Computed values

crystal; space group; theory; bulk modulus K [GPa]; experiment
α-SnO; P4/nmm; r²SCAN; 37; bulk modulus 35 GPa (powder, energy-dispersive X-ray diffraction under pressure)